| Crystal | Symmetry | Case | Method | Remark | Result | observed |
|---|---|---|---|---|---|---|
| BS | R-3m | temperature: 300 | Boltzmann equation in r²SCAN+rVV10 | - | mean phonon Γ/ω (r2SCAN+vdW, 300 K) 0.2 %; ratio of coherence conductivity κ_c to total lattice thermal conductivity κ_L at 300 K (BTE with the r2SCAN functional) 0.11 % | - |
| BiHfO6ScSr | R3, #146 | temperature: 300 | Boltzmann equation in PET-MAD, on a structure that the potential relaxed and DFT didn't | - | relative coherence contribution to the lattice thermal conductivity at 300 K (BTE, machine-learned potential) 28.80 %; relative weight of the four-phonon channel in the scattering of phonons that carry heat, from MLIP-based Boltzmann transport at 300 K 14.3 %; phonon mean-free-path at a normalised accumulated thermal conductivity of 0.5 at 300 K (Peierls–Boltzmann equation, ML interatomic potential) 19.2 nm; lattice thermal conductivity along the a axis at 300 K from the Boltzmann transport equation with a machine learning interatomic potential 2.00 W/m-K; MLIP-BTE κ_l ∥ b at 300 K 2.00 W/m-K; lattice contribution to the c-axis thermal conductivity at 300 K from Boltzmann transport theory with a machine learning potential (MLP) 1.66 W/m-K | - |
| Bi2MoO6 | Aea2, #41 | - | HSE06 | - | calculated band gap E_g 3.52 eV | Bi2MoO6 (Pca21): band gap 2.8 eV |
| Al3B4Be5 | P-43m, #215 | - | r2SCAN | - | density ρ 2.43 g/cm³; ΔE vs. competing phases 26 meV/atom; cohesion energy 4.60 eV per atom; N(E_F) 0.13 per eV per atom | - |
| Cr2Ni2O9Ti2 | P-3c1, #165 | - | r²SCAN+U | - | incompressibility 224 GPa | - |
| TaV2O6(PO4) | P4/n | - | r²SCAN+U | - | density ρ 4.65 g/cm³; ΔE vs. competing phases 30 meV/atom | - |
| Sc2IrZn | Fm-3m | - | PBEsol | - | density ρ 8.52 g/cm³; N(E_F) 0.55 per eV per atom | - |
| Cs3F6Sb | R3, #146 | - | HSE06 | - | calculated direct gap E_g^dir 6.01 eV | - |
| cubic CNb | - | - | linear response in r²SCAN | - | dimensionless e-ph coupling constant 1.00 | electron–phonon coupling constant 0.61 |
| 2H-WSe2 | P63/mmc | temperature: 300 | HSE06+D3 | - | largest principal value of the lattice thermal conductivity tensor at 300 K (HSE06, phonon BTE) 63.20 W/m-K; average lattice thermal conductivity without isotope scattering at 300 K from the Boltzmann transport equation using HSE06 48.49 W/m-K; four-phonon scattering fraction for heat-carrying phonons at 300 K (BTE, HSE06) 2.0 %; Λ_50 at 300 K (phonon BTE, HSE06) 158.0 nm; aa component of the lattice thermal conductivity tensor at 300 K (phonon Boltzmann equation, DFT-HSE06) 63.20 W/m-K; κ_L along b at 300 K (BTE, HSE06) 63.20 W/m-K | thermal conductivity 40 W/(m K) (in the basal plane, 295 K, time-domain thermoreflectance) |
| MoTi2Zn | Fm-3m, #225 | spin-orbit: if heavy | r2SCAN | - | logarithmic moment ω_log of the Eliashberg spectral function at the r2SCAN level, after any spin-orbit correction 19.1 meV; clean-limit London penetration depth (r2SCAN, with any spin-orbit correction) 61 nm; intrinsic coherence length ξ_0 (r²SCAN, SOC-corrected where applicable) 30 nm; relative width of the superconducting gap distribution on the Fermi surface in r2SCAN, with any spin-orbit coupling correction 29 %; λ × mean-squared phonon energy from r2SCAN (SOC correction included, if any) 399 meV²; defect-free depairing current density j_dp 90 MA/cm² | - |
| alpha-GeSe | Pnma, #62 | - | r2SCAN | - | G 16 GPa; Young modulus 39 GPa | - |
| monoclinic O3W | P21/c, #14 | (100) face | r2SCAN | - | valence band maximum below the vacuum level 8.15 eV | - |
| zircon-type BO4Ta | - | (101) face | r2SCAN | - | valence band maximum below the vacuum level 7.48 eV | - |
| GeO6Pb2Ti | Fm-3m, #225 | - | HSE06, of the electrons alone, at long wavelengths | - | optical anisotropy Δn 0.000; refractive index n 2.468 | - |
| ZnGeTeO6 | P312 | - | r²SCAN, at 300 K with vibrations | - | mean atomic volume at T = 300 K (r²SCAN, lattice vibrations included) 10.92 Å^3/atom | - |
| Li2CaSe2 | P-3m1 | - | DD-RSH-CAM with spin-orbit coupling | - | calculated DD-RSH-CAM minimum direct gap minus fundamental gap 0.45 eV | - |
| GaInLi2Te4 | I-4, #82 | - | r²SCAN+rVV10 | - | G 13 GPa; Young modulus 34 GPa | - |
| As8O12S10 | Cm, #8 | (110) face | r²SCAN+rVV10 | - | E_surf 0.13 J/m^2 | - |
| N7Sc8 | Fm-3m, #225 | - | r²SCAN, for the best-conducting or the mean polarisation | above a zero of ε1 at 0.99 eV that is too damped to count | lowest plasmon energy for the electric field along the most conductive direction or averaged over directions 13.06 eV | - |
| Ba5Pd6 | Cmmm, #65 | - | r2SCAN | - | incompressibility 38 GPa | - |
| Ti7Pd9Sb9 | C2 | - | r2SCAN | - | incompressibility 118 GPa | - |
| As2Cd2LaLi2Sb2Sc | P-3m1, #164 | - | PBEsol | - | G 31 GPa; Young modulus 80 GPa | - |
| Ge3Mo2 | P-4c2, #116 | - | r2SCAN | - | atomic volume 16.7 Å^3/atom | - |
| Br5Sn2Tl | Pna21, #33 | (101) face | r²SCAN+rVV10 | perhaps lowered by a distortion | E_surf 0.28 J/m^2 | - |
| anti-La2O3-type Mg3Sb2 | - | - | HSE06 | - | calculated band gap E_g 0.61 eV | band gap 0.82 eV (α, 298 K) |
| In3O6Sn | R3, #146 | - | r2SCAN | - | spectral width of the transparent region above the lowest plasmon frequency 3.08 eV; spectral width of the hyperbolic region 0.00 eV; CIELAB chroma C*_ab 21; CIELAB L* 15; color coordinate a* 10; yellowness (b*) -19 | - |
| SbYbZr | P4/nmm, #129 | - | r2SCAN | - | density ρ 8.23 g/cm³; ΔE vs. competing phases 1 meV/atom; cohesion energy 4.35 eV per atom; N(E_F) 0.89 per eV per atom | - |
| AgAs2S2Se4TlZn2 | I222, #23 | - | r2SCAN | - | G 15.9 GPa; Young modulus 41 GPa | - |
| Sr2CrVO6 | Fm-3m | - | r²SCAN+U, with HSE06's ε∞ | - | highest phonon frequency at Γ with the non-analytical term correction 788 cm-1; greatest of the three principal refractive indices 2.48 | - |
| Al2COTi4 | P-3m1, #164 | - | r2SCAN | - | ΔH_f -1.18 eV per atom | - |
| Cu3O4Pd | Cmmm, #65 | - | r²SCAN+U | - | ΔH_f -0.78 eV per atom | - |